With GGA-PBE, we obtain for WSiGe in No. 123 (1 + 1 superlattice) a volume of 14.5 Å³ per atom. In the lab, Ag (P63/mmc) shows a volume of 18.04 Å³/atom (diffraction). With PET-MAD-S 1.6 (machine-learned potential), we obtain for 4H-Ag in P63/mmc a volume of 17.5 Å³ per atom. With GGA-PBEsol, we obtain for HfScV₂Al₄Sb₄ in No. 21 (2 + 2 superlattice) a volume of 18.5 Å³ per atom. With GGA-PBEsol, we obtain for BAlSbAs in No. 6 (3 + 3 superlattice) a volume of 20.5 Å³ per atom. With MACE-MPA-0 (machine-learned potential), we obtain for Ba3SrBi2 in Immm a volume of 44.2 Å³ per atom. With Stillinger-Weber (force field), we obtain for Cd₂ZnHgS₂Se₂ in No. 6 (2 + 2 superlattice) a volume of 25.0 Å³ per atom. Calculations on TiNbC in No. 156 with PET-OMat-S (machine-learned potential) yield a volume of 13.8 Å³ per atom. Calculations on CaIn₂ in No. 227 with GGA-PBEsol yield a volume of 26.2 Å³ per atom. Calculations on GaAlP₂ in No. 115 with MACE-MPA-0+D3(BJ) (machine-learned potential) yield a volume of 20.2 Å³ per atom. Calculations on SnSi₃ in No. 31 with GFN1-xTB (tight binding) yield a volume of 24.2 Å³ per atom. Calculations on SnGeS₂ in No. 36 with GGA-PBEsol yield a volume of 22.2 Å³ per atom. With PET-OMAD-S (machine-learned potential), we obtain for InGaSeS in No. 4 (2 + 2 superlattice) a volume of 22.6 Å³ per atom. With LDA+U, we obtain for Cu₂ScGaO₄ in No. 187 (2 + 2 superlattice) a volume of 11.5 Å³ per atom. Calculations on Zn₂GeSe₂S₂ in No. 42 (3 + 3 superlattice) with DFT-LDA yield a volume of 21.3 Å³ per atom. In the lab, Ti3Al (P63/mmc) shows a volume of 16.72 Å³/atom (300 K, diffraction). Calculations on D019 trititanium aluminide with GGA-PBEsol yield a volume of 16.1 Å³ per atom. Calculations on AgPb in No. 123 (1 + 1 superlattice) with EAM (force field) (remark: doubtful) yield a volume of 23.1 Å³ per atom. Calculations on CuNi₂Ge₂ in No. 51 with GGA-PBE yield a volume of 13.3 Å³ per atom. Experimentally, BaTiO3 (Pm-3m) has a volume of 13.14 Å³/atom (298 K, diffraction). With GGA-PBE, we obtain for cubic BaTiO3 in Pm-3m a volume of 13.2 Å³ per atom. In the lab, FeB (Pnma) shows a volume of 8.23 Å³/atom (300 K, diffraction). With GGA-PBEsol, we obtain for iron monoboride (FeB) in No. 62 a volume of 7.7 Å³ per atom. With PBE+D3(BJ), we obtain for zirconium diselenide (ZrSe₂) in No. 164 a volume of 24.3 Å³ per atom. Experiment gives AlLaO3 (Pm-3m) a volume of 11.08 Å³/atom (diffraction). Calculations on cubic AlLaO3 in Pm-3m with MACE-MPA-0 (machine-learned potential) yield a volume of 11.1 Å³ per atom. With MACE-MPA-0 (machine-learned potential), we obtain for MgCdGe2As4 in P2221 (2 + 2 superlattice) a volume of 26.0 Å³ per atom. Calculations on Mn₂CuCoGe₂ in No. 187 with GGA-PBE yield a volume of 12.9 Å³ per atom. With SevenNet-l3i5 (machine-learned potential), we obtain for Ta₄GeSi₇ in No. 44 a volume of 14.7 Å³ per atom. Calculations on WMoSe₂Te₂ in No. 156 with MACE-MPA-0+D3(BJ) (machine-learned potential) yield a volume of 22.3 Å³ per atom. In experiments on PbCl2 (Pnma), the volume is 25.91 Å³/atom (diffraction). With GGA-PBEsol, we obtain for lead dichloride (PbCl₂) in No. 225 a volume of 27.6 Å³ per atom. In experiments on InGaO3 (P63/mmc), the volume is 11.42 Å³/atom (diffraction). Calculations on hexagonal InGaO₃ in No. 194 with WC yield a volume of 11.8 Å³ per atom. With PET-OMat-S (machine-learned potential), we obtain for MnFeCoNi in No. 59 (1 + 1 superlattice) a volume of 11.5 Å³ per atom. With r2SCAN meta-GGA, we obtain for tungsten aluminum boride MAB phase a volume of 11.5 Å³ per atom. With rVV10, we obtain for LiInAu₂B₄C₄ in No. 164 (2 + 2 superlattice) a volume of 11.8 Å³ per atom. Calculations on YScAlInN₄ in No. 8 (1 + 1 superlattice) with GGA-PBE yield a volume of 12.3 Å³ per atom. With GGA-PBE, we obtain for Ni₂SSe in No. 187 a volume of 14.5 Å³ per atom.